Crystal & Space group & Functional & Cell volume per atom [Å³ per atom] & experiment \\
\hline
CdO & Pm-3n & PET-OMAD-S (machine-learned potential) & 19.9 & CdO (Fm-3m): volume = 12.95 Å³/atom (diffraction) \\
Ca4PAsO & I4mm & r²SCAN & 22.3 & - \\